Simulation summary

DFT-PBEsol predicts that trigonal strontium titanium chromium telluride Sr2TiCrTe6 in P-3m1 has a mass density of 5.976 g/cm^3, a mean NN distance of 2.864 Å, a lattice constant a of 7.401 Å, a length of lattice vector c of 6.096 Å and an average nearest-neighbor distance at the 8-coordinate Cr site of 2.768 Å.
DFT-PBEsol gives indium antimonide-IV in Cmcm a mass density of 7.268 g/cm^3, a mean NN distance of 2.994 Å, a lattice constant a of 6.021 Å, a lattice parameter b of 6.236 Å, a length of lattice vector c of 17.27 Å and a shortest In nearest-neighbor distance of 3.011 Å. Measurements on InSb (F-43m) find a density of 5.775 g/cm³ (298 K).
DFT-PBE predicts that trigonal zirconium titanium selenide Zr2TiSe6 in P-3m1 has a mass density of 5.992 g/cm^3, a mean NN distance of 2.656 Å, a lattice constant a of 4.962 Å, a length of lattice vector c of 9.149 Å and a mean distance between the Se site and its first-shell neighbors of 3.069 Å.
DFT-PBEsol gives ZnIn2Se2Te2 in C2 a mass density of 5.636 g/cm^3, a mean NN distance of 2.569 Å, a lattice constant a of 8.299 Å, a lattice parameter b of 11.80 Å, a length of lattice vector c of 5.936 Å and a β angle of the conventional unit cell of 134.1 °.
DFT-r2SCAN predicts that rhombohedral gallium aluminum antimonide GaAlSb2 in R3m has a mass density of 4.834 g/cm^3, a mean NN distance of 2.664 Å, a lattice constant a of 4.356 Å, a length of lattice vector c of 21.33 Å and an average nearest-neighbor distance at the 4-coordinate Sb site of 2.667 Å.
DFT-PBEsol predicts that titanium nitride (TiN) (+1.5% strain applied along the [001] axis) has a mass density of 5.470 g/cm^3, a mean NN distance of 2.098 Å, a min. Ti–1NN distance of 2.098 Å, a largest Ti–ligand distance in the first coordination shell of 2.135 Å and an average lateral strain of -0.267 %. Experimentally, unstrained TiN (face-centred cubic, Fm-3m) has a density of 5.4 g/cm³ (298 K).
PBE+D3(BJ) predicts that trigonal Re2S7SeW2 in P3m1 has a mass density of 8.309 g/cm^3, a mean NN distance of 2.409 Å, a lattice constant a of 3.150 Å, a length of lattice vector c of 24.26 Å and an average nearest-neighbor distance at the 6-coordinate W site of 2.408 Å.
DFT-PBEsol predicts that MnIn2O4 in Fd-3m has a mass density of 6.343 g/cm^3, a mean NN distance of 2.098 Å, a lattice constant a of 9.004 Å and an average nearest-neighbor distance at the 6-coordinate In site of 2.188 Å. In experiments on it, a = 9.007 Å (powder).
DFT-PBE gives orthorhombic Ga6NP5 in C222 a mass density of 4.262 g/cm^3, a mean NN distance of 2.236 Å, a lattice constant a of 5.356 Å, a lattice parameter b of 15.96 Å, a length of lattice vector c of 5.352 Å and a mean distance between the Ga site and its first-shell neighbors of 2.261 Å.
DFT-PBE gives Ge in Cmcm a mass density of 4.683 g/cm^3, a mean NN distance of 2.480 Å, a lattice constant a of 4.074 Å, a lattice parameter b of 11.31 Å, a length of lattice vector c of 13.42 Å and an average nearest-neighbor distance at the 4-coordinate Ge site of 2.498 Å. When Ge (diamond, Fd-3m) is measured, the density is 5.32 g/cm³ (298 K).
DFT-PBEsol gives orthorhombic indium lithium selenide InLi3Se2 in Cmme (under 1.5 GPa pressure) a mass density of 3.498 g/cm^3, a mean NN distance of 2.550 Å, a min. Li–1NN distance of 2.542 Å, a largest Li–ligand distance in the first coordination shell of 2.678 Å and a relative volume change of -21.00 %.
rev-vdW-DF2 predicts that trigonal tungsten tin sulfide WSnS4 in P3m1 has a mass density of 5.811 g/cm^3, a mean NN distance of 2.500 Å, a lattice constant a of 3.471 Å, a length of lattice vector c of 11.80 Å and an average nearest-neighbor distance at the 3-coordinate S site of 2.501 Å.
r2SCAN+D3(BJ) predicts that trigonal indium gallium sulfide InGa3S4 in P3m1 has a mass density of 4.148 g/cm^3, a mean NN distance of 2.378 Å, a lattice constant a of 3.645 Å, a length of lattice vector c of 15.73 Å and an average nearest-neighbor distance at the 3-coordinate S site of 2.378 Å.
DFT (LDA) predicts that GeZrO3 in Amm2 has a mass density of 5.160 g/cm^3, a mean NN distance of 1.935 Å, a lattice constant a of 3.948 Å, a lattice parameter b of 5.756 Å, a length of lattice vector c of 5.999 Å and a mean distance between the Ge site and its first-shell neighbors of 1.875 Å.
DFT-PBEsol predicts that orthorhombic germania (GeO2) in Ima2 has a mass density of 3.017 g/cm^3, a mean NN distance of 1.745 Å, a lattice constant a of 10.92 Å, a lattice parameter b of 8.301 Å, a length of lattice vector c of 5.080 Å and an average nearest-neighbor distance at the 4-coordinate Ge site of 1.752 Å. As measured, GeO2 (α, tetragonal, P42/mnm) has a density of 6.239 g/cm³ (293 K).
DFT-PBEsol gives orthorhombic potassium silver aluminum fluoride KAgAl2F8 in Cmmm a mass density of 3.874 g/cm^3, a mean NN distance of 1.963 Å, a lattice constant a of 7.025 Å, a lattice parameter b of 7.028 Å, a length of lattice vector c of 6.127 Å and an average nearest-neighbor distance at the 8-coordinate Ag site of 2.792 Å.
DFT-PBEsol predicts that hexagonal zinc indium scandium oxide Zn2InScO5 in P63/mmc has a mass density of 5.466 g/cm^3, a mean NN distance of 1.999 Å, a lattice constant a of 3.375 Å, a length of lattice vector c of 22.82 Å and an average nearest-neighbor distance at the 5-coordinate Sc site of 2.017 Å.
PBE+D3(BJ) predicts that orthorhombic AsSbSe3 in Pnma has a mass density of 5.783 g/cm^3, a mean NN distance of 2.574 Å, a lattice constant a of 12.15 Å, a lattice parameter b of 3.845 Å, a length of lattice vector c of 10.66 Å and an average nearest-neighbor distance at the 6-coordinate As site of 2.762 Å.
rev-vdW-DF2 predicts that InGaSe2 in P4/ncc has a mass density of 5.504 g/cm^3, a mean NN distance of 2.594 Å, a lattice constant a of 8.189 Å, a length of lattice vector c of 6.163 Å and a shortest Ga nearest-neighbor distance of 2.433 Å.
DFT-PBEsol gives cubic magnesium zinc sulfide Mg3ZnS4 in Pm-3m (under 6 GPa pressure) a mass density of 3.475 g/cm^3, a mean NN distance of 2.516 Å and a shortest Zn nearest-neighbor distance of 2.516 Å.
DFT-PBEsol predicts that hexagonal molybdenum gallium aluminum carbide Mo4GaAlC2 in P-6m2 has a mass density of 8.045 g/cm^3, a mean NN distance of 2.265 Å, a lattice constant a of 3.007 Å, a length of lattice vector c of 13.30 Å and an average nearest-neighbor distance at the 3-coordinate Mo site of 2.102 Å.
DFT-PBE predicts that tetragonal AsLiNiO4 in I-4 has a mass density of 3.674 g/cm^3, a mean NN distance of 1.807 Å, a lattice constant a of 5.022 Å, a length of lattice vector c of 7.332 Å and an average nearest-neighbor distance at the 4-coordinate Ni site of 1.976 Å.
DFT-PBEsol predicts that Zr2Ti3N5 in Immm has a mass density of 6.344 g/cm^3, a mean NN distance of 2.139 Å, a lattice constant a of 3.072 Å, a lattice parameter b of 4.383 Å, a length of lattice vector c of 15.40 Å and an average nearest-neighbor distance at the 6-coordinate Zr site of 2.227 Å.
PBE+D3(BJ) gives rhombohedral S3Sb4Te3 in R3m a mass density of 5.894 g/cm^3, a mean NN distance of 2.873 Å, a lattice constant a of 4.074 Å, a length of lattice vector c of 56.79 Å and an average nearest-neighbor distance at the 6-coordinate Sb site of 2.893 Å.